Calculated properties

When Ir3 Zn1 (space group P-6m2) is calculated with MACE-MPA-0 (machine-learned potential), the Voigt–Reuss–Hill shear modulus is 109.9 GPa, the E_VRH is 293.1 GPa, the second-order elastic constant C11 is 488.6 GPa, the second-order elastic constant C12 is 208.7 GPa, the second-order elastic constant C13 is 200.4 GPa and the second-order elastic constant C33 is 446.5 GPa.

We ran PET-OMat-S (machine-learned potential) on Ga1 Pt2 Sb1 Zr2 (space group I-42d) and found that its Voigt–Reuss–Hill shear modulus is 61.52 GPa, its E_VRH is 160.3 GPa, its second-order elastic constant C11 is 206.5 GPa, its second-order elastic constant C12 is 102.3 GPa, its second-order elastic constant C13 is 100.5 GPa and its second-order elastic constant C33 is 201.4 GPa.

When KPtF6 (potassium hexafluoroplatinate(V)) (space group R-3) is calculated with SevenNet-l3i5 (machine-learned potential), the Voigt–Reuss–Hill shear modulus is 7.52 GPa, the E_VRH is 19.38 GPa, the second-order elastic constant C11 is 26.78 GPa, the second-order elastic constant C12 is 10.98 GPa, the second-order elastic constant C13 is 7.12 GPa and the second-order elastic constant C33 is 33.88 GPa.

We ran PET-OMAD-S (machine-learned potential) on LaNbO4 (lanthanum orthoniobate) (space group P2/c) and found that its Voigt–Reuss–Hill shear modulus is 50.93 GPa, its E_VRH is 132.4 GPa, its Poisson's ratio νH in the Hill approximation is 0.299, its longitudinal acoustic velocity (polycrystalline average) is 5.521 km/s, its transverse acoustic velocity vT in polycrystalline form is 2.954 km/s and its θD^el is 407.3 K.

We ran DFT-PBEsol on Hf1 Sb2 Ti5 (space group P-4m2) and found that its Voigt–Reuss–Hill shear modulus is 29.41 GPa, its E_VRH is 81.91 GPa, its second-order elastic constant C11 is 234.3 GPa, its second-order elastic constant C12 is 73.61 GPa, its second-order elastic constant C13 is 80.37 GPa and its second-order elastic constant C33 is 209.2 GPa.

We ran SevenNet-l3i5+D3(BJ) (machine-learned potential) on KRbCdZn2Se4 (space group Cm) and found that its Voigt–Reuss–Hill shear modulus is 12.99 GPa, its E_VRH is 34.00 GPa, its Poisson's ratio νH in the Hill approximation is 0.309, its longitudinal acoustic velocity (polycrystalline average) is 3.120 km/s, its transverse acoustic velocity vT in polycrystalline form is 1.641 km/s and its θD^el is 184.1 K.

When Ir1 La1 P2 Ru1 (space group I-4m2) is calculated with PET-OMAD-S (machine-learned potential), the Voigt–Reuss–Hill shear modulus is 45.75 GPa, the E_VRH is 119.1 GPa, the second-order elastic constant C11 is 286.0 GPa, the second-order elastic constant C12 is 118.2 GPa, the second-order elastic constant C13 is 64.59 GPa and the second-order elastic constant C33 is 74.55 GPa.

When Cd1 O5 Pb1 Zr1 (space group P-1) is calculated with SevenNet-0 (machine-learned potential), the Voigt–Reuss–Hill shear modulus is 38.42 GPa, the E_VRH is 104.4 GPa, the Poisson's ratio νH in the Hill approximation is 0.359, the longitudinal acoustic velocity (polycrystalline average) is 4.976 km/s, the transverse acoustic velocity vT in polycrystalline form is 2.334 km/s and the θD^el is 321.2 K.

We ran MACE-MPA-0+D3(BJ) (machine-learned potential) on O11 Sc2 Si4 (space group P-1) and found that its Voigt–Reuss–Hill shear modulus is 33.06 GPa, its E_VRH is 86.62 GPa and its Poisson's ratio νH in the Hill approximation is 0.310.

When CdTe (F-43m) is measured, the shear modulus is 14.2 GPa and the Debye temperature is 158 K (from elastic constants, from measured elastic constants). When CdTe (cubic, F-43m) is measured, the Young's modulus is 36.52 GPa. When CdTe (zincblende, F-43m) is measured, the Poisson's ratio is 0.41, the longitudinal speed of sound is 3.4 km/s (300 K) and the transverse speed of sound is 1.7 km/s (300 K). When CdTe (space group Cmc21) is calculated with DFT-PBEsol, the Voigt–Reuss–Hill shear modulus is 13.61 GPa, the E_VRH is 36.79 GPa, the Poisson's ratio νH in the Hill approximation is 0.352, the longitudinal acoustic velocity (polycrystalline average) is 3.198 km/s, the transverse acoustic velocity vT in polycrystalline form is 1.529 km/s and the θD^el is 157.7 K.

We ran EAM (force field) on Mo9 Ta2 Ti1 (space group Immm) and found that its Voigt–Reuss–Hill shear modulus is 106.2 GPa, its E_VRH is 277.4 GPa, its ω_max(Γ) of the simulation cell is 283.7 1/cm, its alloy formation enthalpy from the Fm-3m parent compounds TaMo3 and TiMo3 is -7.868 meV per atom, its Poisson's ratio νH in the Hill approximation is 0.307 and its longitudinal acoustic velocity (polycrystalline average) is 5.892 km/s.

When Cd1 Hg2 Se1 Te3 Zn1 (space group Cm) is calculated with DFT-PBEsol, the Voigt–Reuss–Hill shear modulus is 15.55 GPa, the E_VRH is 41.84 GPa, the ω_max(Γ) of the simulation cell is 188.9 1/cm, the alloy formation enthalpy from the R3m parent compounds CdHg3SeTe3 and CdZn3SeTe3 is 3.758 meV per atom, the Poisson's ratio νH in the Hill approximation is 0.345 and the longitudinal acoustic velocity (polycrystalline average) is 3.082 km/s.

When Ga1 Sn1 Ti4 (space group P-6m2) is calculated with PET-OMAD-S (machine-learned potential), the Voigt–Reuss–Hill shear modulus is 55.54 GPa, the E_VRH is 144.8 GPa, the second-order elastic constant C11 is 203.0 GPa, the second-order elastic constant C12 is 125.5 GPa, the second-order elastic constant C13 is 45.85 GPa and the second-order elastic constant C33 is 264.8 GPa.

When Co2 V1 Zn1 (space group P4/mmm) is calculated with PET-OMat-S (machine-learned potential) (remark: doubtful: the cell is unstable against strain in DFT), the Voigt–Reuss–Hill shear modulus is 57.61 GPa, the E_VRH is 155.3 GPa, the second-order elastic constant C11 is 217.7 GPa, the second-order elastic constant C12 is 174.2 GPa, the second-order elastic constant C13 is 144.2 GPa and the second-order elastic constant C33 is 189.9 GPa.

When Al2 Hf1 (space group Cmmm) is calculated with SevenNet-l3i5 (machine-learned potential), the Voigt–Reuss–Hill shear modulus is 38.82 GPa, the E_VRH is 104.7 GPa, the Poisson's ratio νH in the Hill approximation is 0.348, the longitudinal acoustic velocity (polycrystalline average) is 4.802 km/s, the transverse acoustic velocity vT in polycrystalline form is 2.318 km/s and the θD^el is 297.0 K.

We ran optPBE-vdW on KLaO2 (space group P63/mmc) and found that its Voigt–Reuss–Hill shear modulus is 33.16 GPa, its E_VRH is 85.40 GPa, its second-order elastic constant C11 is 153.6 GPa, its second-order elastic constant C12 is 54.94 GPa and its second-order elastic constant C13 is 27.08 GPa.

We ran SevenNet-l3i5 (machine-learned potential) on Hf2 N6 V1 Zr3 (space group P-62m) and found that its Voigt–Reuss–Hill shear modulus is 115.4 GPa, its E_VRH is 295.0 GPa, its second-order elastic constant C11 is 378.2 GPa, its second-order elastic constant C12 is 146.2 GPa, its second-order elastic constant C13 is 123.1 GPa and its second-order elastic constant C33 is 460.6 GPa.

When ZrPtGe2 (space group P4/nmm) is calculated with MACE-MPA-0 (machine-learned potential), the Voigt–Reuss–Hill shear modulus is 74.23 GPa, the E_VRH is 188.7 GPa, the second-order elastic constant C11 is 230.2 GPa, the second-order elastic constant C12 is 123.6 GPa, the second-order elastic constant C13 is 95.13 GPa and the second-order elastic constant C33 is 171.2 GPa.

We ran MACE-MPA-0 (machine-learned potential) on Ir1 Nb2 Pt5 (space group I4/mmm) and found that its Voigt–Reuss–Hill shear modulus is 103.1 GPa, its E_VRH is 273.9 GPa, its ω_max(Γ) of the simulation cell is 185.5 1/cm, its alloy formation enthalpy from the Pm-3m parent compounds NbIr3 and NbPt3 is -12.07 meV per atom, its Poisson's ratio νH in the Hill approximation is 0.329 and its longitudinal acoustic velocity (polycrystalline average) is 4.761 km/s.

When Mg3BN3 (magnesium boronitride) (space group P4/mmm) (pressurized to 10 GPa) is calculated with DFT-PBEsol, the Voigt–Reuss–Hill shear modulus is 39.63 GPa, the E_VRH is 109.7 GPa, the second-order elastic constant C11 is 340.5 GPa, the second-order elastic constant C13 is 73.91 GPa, the second-order elastic constant C33 is 320.4 GPa and the second-order elastic constant C44 is 3.70 GPa.

We ran PET-OMAD-S (machine-learned potential) on Cu4 Ge2 S1 Se1 Te4 (space group Cm) and found that its Voigt–Reuss–Hill shear modulus is 20.22 GPa, its E_VRH is 54.53 GPa, its ω_max(Γ) of the simulation cell is 293.3 1/cm, its alloy formation enthalpy from the Imm2 parent compounds Cu2GeSeTe2 and Cu2GeSTe2 is 0.666 meV per atom, its Poisson's ratio νH in the Hill approximation is 0.348 and its longitudinal acoustic velocity (polycrystalline average) is 3.840 km/s.

When Ga1 Ir1 Sc2 (space group Fm-3m) is calculated with PET-OMAD-S (machine-learned potential), the Voigt–Reuss–Hill shear modulus is 48.74 GPa, the E_VRH is 129.4 GPa, the second-order elastic constant C11 is 164.2 GPa, the second-order elastic constant C12 is 105.2 GPa, the second-order elastic constant C44 is 68.23 GPa and the Poisson's ratio νH in the Hill approximation is 0.327.

We ran SevenNet-0+D3(BJ) (machine-learned potential) on Ba2AlTaO6 (space group Fm-3m) and found that its Voigt–Reuss–Hill shear modulus is 88.02 GPa, its E_VRH is 223.2 GPa, its Poisson's ratio νH in the Hill approximation is 0.268, its longitudinal acoustic velocity (polycrystalline average) is 6.090 km/s, its transverse acoustic velocity vT in polycrystalline form is 3.429 km/s and its θD^el is 485.1 K.

When Ag1 Ga1 Hg2 Se4 (space group I-42m) is calculated with DFT-PBEsol, the Voigt–Reuss–Hill shear modulus is 16.28 GPa, the E_VRH is 44.49 GPa, the second-order elastic constant C11 is 69.31 GPa, the second-order elastic constant C12 is 49.70 GPa, the second-order elastic constant C13 is 49.11 GPa and the second-order elastic constant C33 is 65.83 GPa.